DFT results

According to PBEsol, Mn₂ZnTe₃ in No. 164 has an atomic volume of 22 Å³/atom.
According to rev-vdW-DF2, SrPbPI in No. 25 has an atomic volume of 45 Å³/atom.
At the PW91 level, SnGeSi₆ in No. 111 shows an atomic volume of 23 Å³/atom.
According to SevenNet-0+D3(BJ) (machine-learned potential), GeSi₂N₄ in No. 6 ([001] axis strained uniaxially by +0.8%) has an atomic volume of 11 Å³/atom.
At the rev-vdW-DF2 level, Zr2Mo3C3Sn2 in P3m1 shows an atomic volume of 18 Å³/atom.
As measured, unstrained AgBiSe2 (R-3m) has a volume of 24.77 Å³/atom (diffraction). At the SevenNet-0 (machine-learned potential) level, rhombohedral AgBiSe2 in R-3m (-1.2% biaxial strain in the (11-20) plane) shows an atomic volume of 25 Å³/atom.
According to r²SCAN, CsCl-type HfPd has an atomic volume of 18 Å³/atom.
According to SevenNet-0+D3(BJ) (machine-learned potential), SnSiO₄ in No. 65 (under biaxial strain of +0.75% in the (001) plane) has an atomic volume of 10 Å³/atom.
At the PBE level, Sr₂ZrTiO₆ in No. 123 shows an atomic volume of 13 Å³/atom.
According to SevenNet-0+D3(BJ) (machine-learned potential), Cu₂InAlO₄ in No. 12 ([100] axis strained uniaxially by -0.5%) has an atomic volume of 12 Å³/atom.
At the EAM (force field) level, CuNi₆Al in No. 123 shows an atomic volume of 12 Å³/atom.
At the PBEsol level, Y5Sb3 in P63/mcm (-1% uniaxial strain along [1-100]) shows an atomic volume of 26 Å³/atom.
In experiments on LiCoO2 (R-3m), the volume is 8.04 Å³/atom (298 K, diffraction). At the PBE level, layered LiCoO₂ in No. 166 shows an atomic volume of 8 Å³/atom.
In experiments on WS2 (R3m) at ambient pressure, the volume is 17.74 Å³/atom (diffraction). At the PBE+D3(BJ) level, 3R-WS2 in R3m (at 1.5 GPa) shows an atomic volume of 17 Å³/atom.
According to PBE, Ti₄NiCu₃Al₄ in No. 6 has an atomic volume of 15 Å³/atom.
According to PBEsol, MgCdZn2S4 in P3m1 (-3% uniaxial strain along [0001]) has an atomic volume of 21 Å³/atom.